Computed values

With PBE, we obtain for TaNbVN3 in P3m1, No. 156 (+3% axial strain along [0001] at fixed cross-section) a computed band gap of 0.0 eV.

Calculations on In5Sn7 in I4mm, No. 107 with PBE yield a computed band gap of 0.0 eV.

Calculations on AgCu3O2 in Cmce (-2% uniaxial strain along [100]) with PBEsol0 yield a computed band gap of 2.5 eV.

With RPBE, we obtain for cubic SrTiO3 a computed band gap of 1.8 eV. Experiment gives it a band gap of 3.1 eV (powder, diffuse reflectance).

Calculations on a nanosheet of PbZrBr6 with r2SCAN yield a computed band gap of 3.1 eV.

With RPBE, we obtain for a nanosheet of Hg3AsSe4I (biaxial in-plane strain ε = +2%) a computed band gap of 1.8 eV.

With GW (G0W0 from PBEsol), we obtain for cubic Li3Sb (+2.4% (111) biaxial strain, out-of-plane dimension fixed) a computed band gap of 1.2 eV. In experiments on unstrained Li3Sb (β, Fm-3m), the band gap is 1.25 eV.

Calculations on Ta2O5 in I4/mmm, No. 139 (P = 1.5 GPa) with PBEsol yield a computed band gap of 1.6 eV. In the lab, Ta2O5 (phase not stated) at ambient pressure shows a band gap of 4.2 eV (300 K).